Computed values

crystal, symmetry, system, method, calculated smallest direct gap [eV], measured
shandite Co3InS2Sn, -, "+3% biaxial strain in the (11-20) plane, other dimensions held", rev-vdW-DF2, 0.342, -
MoO6Te, "P4/mbm, no. 127", at 5 GPa, HSE06@PBE, 2.269, -
Mg2ZnO3, P-3m1, +2% uniaxial strain along [0001], DFT (LDA), 2.836, -
CdMgTe2, "I-42d, no. 122", -, DFT (LDA), 1.622, -
As2PbSn, "R3m, no. 160", -, r2SCAN+rVV10, 0.507, -
AsBGaN, "P-6m2, no. 187", -, DFT (LDA), 0.599, -
C2PbSi, "P3m1, no. 156", -3% biaxial strain in the (0001) plane, DFT (r2SCAN), 0.486, -
cobalt carbonate, "R-3c, no. 167", -, DFT-PBE, 0.645, -
MoSSe, "P-6m2, no. 187", -, WC, 0.813, -
CdGe2O6Zn, "R3, no. 146", -, revPBE, 1.602, -
AgBr, Cmcm, on the lattice of InBr, GLLB-SC, 2.559, "unstrained AgBr (phase not stated): smallest direct gap 4.44 eV (4.2 K, exciton peak plus binding energy, optical absorption)"
NbO5Ta, "Pm, no. 6", -, HSE06@PBE, 4.225, -
Cs2BrI, P4/mmm, -1.5% biaxial strain in the (001) plane, GW (G₀W₀@PBE), 5.840, -
α-alane (aluminum hydride), -, "+2% uniaxial strain along [0001], other dimensions held", GW (G₀W₀@PBE), 4.130, "unstrained AlH3 (R-3c): optical gap 3.72 eV (powder, UV-vis diffuse reflectance absorption edge)"
CdS2Zn, "P3m1, no. 156", +2% biaxial strain in the (0001) plane, DFT (LDA), 1.132, -
H2LiRb, "P4/mmm, no. 123", -, PBE0, 3.619, -